LiMgGa4 (P-6m2, #187) by PBEsol, quasi-harmonic to first order → average linear thermal expansion coefficient at 300 K (PBEsol) 21.4 ppm/°C, average Grüneisen parameter at 300 K (PBEsol) 1.55
MoAlB MAB phase by PBEsol, quasi-harmonic to first order → average linear thermal expansion coefficient at 300 K (PBEsol) 7.0 ppm/°C, PBEsol mean coefficient of linear thermal expansion (CLTE) between 300 and 1000 K 8.3 ppm/°C, average Grüneisen parameter at 300 K (PBEsol) 1.62, thermal pressure coefficient αK_T at 300 K (PBEsol) 4.51 MPa/K [experimental value: linear thermal expansion coefficient = 9.5 10⁻⁶/K (polycrystal, 298 to 1573 K, push-rod dilatometry)]
Ca3LuPd4 (Im-3m, #229) by PBEsol, quasi-harmonic to first order → average linear thermal expansion coefficient at 300 K (PBEsol) 17.5 ppm/°C, PBEsol mean coefficient of linear thermal expansion (CLTE) between 300 and 1000 K 17.8 ppm/°C, average Grüneisen parameter at 300 K (PBEsol) 1.93, thermal pressure coefficient αK_T at 300 K (PBEsol) 3.82 MPa/K
WReO6 (Fm-3m) by PBEsol, quasi-harmonic to first order → average linear thermal expansion coefficient at 300 K (PBEsol) 0.8 ppm/°C, PBEsol mean coefficient of linear thermal expansion (CLTE) between 300 and 1000 K 1.9 ppm/°C, average Grüneisen parameter at 300 K (PBEsol) 0.26, thermal pressure coefficient αK_T at 300 K (PBEsol) 0.59 MPa/K
Ca4Rh6TlP6 (Im-3m, #229) by PBEsol, quasi-harmonic to first order → average linear thermal expansion coefficient at 300 K (PBEsol) 11.7 ppm/°C, PBEsol mean coefficient of linear thermal expansion (CLTE) between 300 and 1000 K 12.4 ppm/°C, average Grüneisen parameter at 300 K (PBEsol) 1.57, thermal pressure coefficient αK_T at 300 K (PBEsol) 3.48 MPa/K
Sc2BN (Cmcm, #63) by PBEsol, quasi-harmonic to first order → average linear thermal expansion coefficient at 300 K (PBEsol) 7.3 ppm/°C, PBEsol mean coefficient of linear thermal expansion (CLTE) between 300 and 1000 K 8.8 ppm/°C, average Grüneisen parameter at 300 K (PBEsol) 1.35
NaPdIn4 (Pmma, #51) by PBEsol, quasi-harmonic to first order → average linear thermal expansion coefficient at 300 K (PBEsol) 23.0 ppm/°C, average Grüneisen parameter at 300 K (PBEsol) 1.88, thermal pressure coefficient αK_T at 300 K (PBEsol) 3.33 MPa/K
Sr7Ag3 (P63mc, #186) by PBEsol, quasi-harmonic to first order → average linear thermal expansion coefficient at 300 K (PBEsol) 19.8 ppm/°C, average Grüneisen parameter at 300 K (PBEsol) 1.10, thermal pressure coefficient αK_T at 300 K (PBEsol) 1.19 MPa/K
AgZnIn4 (I422, #97) by PBEsol, quasi-harmonic to first order → average linear thermal expansion coefficient at 300 K (PBEsol) 26.4 ppm/°C, average Grüneisen parameter at 300 K (PBEsol) 2.33, thermal pressure coefficient αK_T at 300 K (PBEsol) 4.43 MPa/K
NaEr2Hg6 (P6/mmm, #191) by PBEsol, quasi-harmonic to first order → average linear thermal expansion coefficient at 300 K (PBEsol) 26.7 ppm/°C, average Grüneisen parameter at 300 K (PBEsol) 2.51, thermal pressure coefficient αK_T at 300 K (PBEsol) 4.61 MPa/K
ErCd2Ga2 (I4/mmm, #139) by PBEsol, quasi-harmonic to first order → average linear thermal expansion coefficient at 300 K (PBEsol) 17.3 ppm/°C, PBEsol mean coefficient of linear thermal expansion (CLTE) between 300 and 1000 K 17.8 ppm/°C, average Grüneisen parameter at 300 K (PBEsol) 2.00, thermal pressure coefficient αK_T at 300 K (PBEsol) 3.98 MPa/K
LiZn2 (Cmmm, #65) by PBEsol, quasi-harmonic to first order → average linear thermal expansion coefficient at 300 K (PBEsol) 28.4 ppm/°C, average Grüneisen parameter at 300 K (PBEsol) 1.71
SrPtP (P63/mmc) by PBEsol, quasi-harmonic to first order → average linear thermal expansion coefficient at 300 K (PBEsol) 10.3 ppm/°C, PBEsol mean coefficient of linear thermal expansion (CLTE) between 300 and 1000 K 10.8 ppm/°C, average Grüneisen parameter at 300 K (PBEsol) 1.46
Ti3Mo2Si3C (P63/mcm, #193) by PBEsol, quasi-harmonic to first order → average linear thermal expansion coefficient at 300 K (PBEsol) 6.5 ppm/°C, PBEsol mean coefficient of linear thermal expansion (CLTE) between 300 and 1000 K 7.4 ppm/°C, average Grüneisen parameter at 300 K (PBEsol) 1.49, thermal pressure coefficient αK_T at 300 K (PBEsol) 3.90 MPa/K
Hf3BN (R-3m, #166) by PBEsol, quasi-harmonic to first order → average linear thermal expansion coefficient at 300 K (PBEsol) 6.1 ppm/°C, PBEsol mean coefficient of linear thermal expansion (CLTE) between 300 and 1000 K 7.0 ppm/°C, average Grüneisen parameter at 300 K (PBEsol) 1.35
RaOs4Sb12 (Im-3, #204) by PBEsol, quasi-harmonic to first order → average linear thermal expansion coefficient at 300 K (PBEsol) 8.0 ppm/°C, PBEsol mean coefficient of linear thermal expansion (CLTE) between 300 and 1000 K 8.4 ppm/°C, average Grüneisen parameter at 300 K (PBEsol) 1.51, thermal pressure coefficient αK_T at 300 K (PBEsol) 2.55 MPa/K
skutterudite SrRu4Sb12 by PBEsol, quasi-harmonic to first order → average linear thermal expansion coefficient at 300 K (PBEsol) 8.8 ppm/°C, PBEsol mean coefficient of linear thermal expansion (CLTE) between 300 and 1000 K 9.3 ppm/°C, average Grüneisen parameter at 300 K (PBEsol) 1.57, thermal pressure coefficient αK_T at 300 K (PBEsol) 2.67 MPa/K
Dy2Tl5In (P4/mmm, #123) by PBEsol, quasi-harmonic to first order → average linear thermal expansion coefficient at 300 K (PBEsol) 20.0 ppm/°C, average Grüneisen parameter at 300 K (PBEsol) 2.10, thermal pressure coefficient αK_T at 300 K (PBEsol) 3.46 MPa/K
ZnAl3Sb4 (P-43m, #215) by PBEsol, quasi-harmonic to first order → average linear thermal expansion coefficient at 300 K (PBEsol) 4.4 ppm/°C, PBEsol mean coefficient of linear thermal expansion (CLTE) between 300 and 1000 K 5.1 ppm/°C, average Grüneisen parameter at 300 K (PBEsol) 0.49
Nd3AlN (Pm-3m) by PBEsol, quasi-harmonic to first order → average linear thermal expansion coefficient at 300 K (PBEsol) 7.0 ppm/°C, PBEsol mean coefficient of linear thermal expansion (CLTE) between 300 and 1000 K 7.6 ppm/°C, average Grüneisen parameter at 300 K (PBEsol) 1.07, thermal pressure coefficient αK_T at 300 K (PBEsol) 1.72 MPa/K
Ca4MgRh6Sb6 (Im-3m) by PBEsol, quasi-harmonic to first order → average linear thermal expansion coefficient at 300 K (PBEsol) 11.3 ppm/°C, PBEsol mean coefficient of linear thermal expansion (CLTE) between 300 and 1000 K 11.8 ppm/°C, average Grüneisen parameter at 300 K (PBEsol) 1.56, thermal pressure coefficient αK_T at 300 K (PBEsol) 3.05 MPa/K
ErMgTl (P-62m, #189) by PBEsol, quasi-harmonic to first order → average linear thermal expansion coefficient at 300 K (PBEsol) 15.0 ppm/°C, PBEsol mean coefficient of linear thermal expansion (CLTE) between 300 and 1000 K 15.5 ppm/°C, average Grüneisen parameter at 300 K (PBEsol) 1.63, thermal pressure coefficient αK_T at 300 K (PBEsol) 2.70 MPa/K
AlB2-type magnesium diboride by PBEsol, quasi-harmonic to first order → average linear thermal expansion coefficient at 300 K (PBEsol) 8.6 ppm/°C, PBEsol mean coefficient of linear thermal expansion (CLTE) between 300 and 1000 K 11.3 ppm/°C, average Grüneisen parameter at 300 K (PBEsol) 1.28, thermal pressure coefficient αK_T at 300 K (PBEsol) 3.65 MPa/K [experimental value: linear thermal expansion coefficient = 8.1 10⁻⁶/K]
MgPd6PbB (F-43m, #216) by PBEsol, quasi-harmonic to first order → average linear thermal expansion coefficient at 300 K (PBEsol) 12.1 ppm/°C, PBEsol mean coefficient of linear thermal expansion (CLTE) between 300 and 1000 K 12.8 ppm/°C, average Grüneisen parameter at 300 K (PBEsol) 2.20, thermal pressure coefficient αK_T at 300 K (PBEsol) 5.63 MPa/K
ZrBeP (P63/mmc) by PBEsol, quasi-harmonic to first order → average linear thermal expansion coefficient at 300 K (PBEsol) 10.3 ppm/°C, PBEsol mean coefficient of linear thermal expansion (CLTE) between 300 and 1000 K 11.8 ppm/°C, average Grüneisen parameter at 300 K (PBEsol) 1.88, thermal pressure coefficient αK_T at 300 K (PBEsol) 4.67 MPa/K
YbAg4 (Pnma, #62) by PBEsol, quasi-harmonic to first order → average linear thermal expansion coefficient at 300 K (PBEsol) 20.4 ppm/°C, average Grüneisen parameter at 300 K (PBEsol) 2.27, thermal pressure coefficient αK_T at 300 K (PBEsol) 5.01 MPa/K
hexagonal niobium disilicide by PBEsol, quasi-harmonic to first order → average linear thermal expansion coefficient at 300 K (PBEsol) 7.1 ppm/°C, PBEsol mean coefficient of linear thermal expansion (CLTE) between 300 and 1000 K 7.9 ppm/°C, average Grüneisen parameter at 300 K (PBEsol) 1.55 [experimental value: linear thermal expansion coefficient = 8.4 10⁻⁶/K (hexagonal)]
TmZn2 (Imma, #74) by PBEsol, quasi-harmonic to first order → average linear thermal expansion coefficient at 300 K (PBEsol) 15.0 ppm/°C, PBEsol mean coefficient of linear thermal expansion (CLTE) between 300 and 1000 K 15.4 ppm/°C, average Grüneisen parameter at 300 K (PBEsol) 1.62, thermal pressure coefficient αK_T at 300 K (PBEsol) 3.56 MPa/K
KW2O6 (P4/mmm, #123) by PBEsol, quasi-harmonic to first order → average linear thermal expansion coefficient at 300 K (PBEsol) 3.9 ppm/°C, PBEsol mean coefficient of linear thermal expansion (CLTE) between 300 and 1000 K 5.1 ppm/°C, average Grüneisen parameter at 300 K (PBEsol) 1.08, thermal pressure coefficient αK_T at 300 K (PBEsol) 2.69 MPa/K
Cu3Si5P8 (Pmm2, #25) by PBEsol, quasi-harmonic to first order → average linear thermal expansion coefficient at 300 K (PBEsol) 4.4 ppm/°C, PBEsol mean coefficient of linear thermal expansion (CLTE) between 300 and 1000 K 5.6 ppm/°C, average Grüneisen parameter at 300 K (PBEsol) 0.69, thermal pressure coefficient αK_T at 300 K (PBEsol) 1.36 MPa/K
NaPbBi2 (P4/mmm, #123) by PBEsol, quasi-harmonic to first order → average linear thermal expansion coefficient at 300 K (PBEsol) 27.6 ppm/°C, average Grüneisen parameter at 300 K (PBEsol) 2.44
tetragonal SrNbO3 by PBEsol, quasi-harmonic to first order → average linear thermal expansion coefficient at 300 K (PBEsol) 9.3 ppm/°C, PBEsol mean coefficient of linear thermal expansion (CLTE) between 300 and 1000 K 10.4 ppm/°C, average Grüneisen parameter at 300 K (PBEsol) 1.84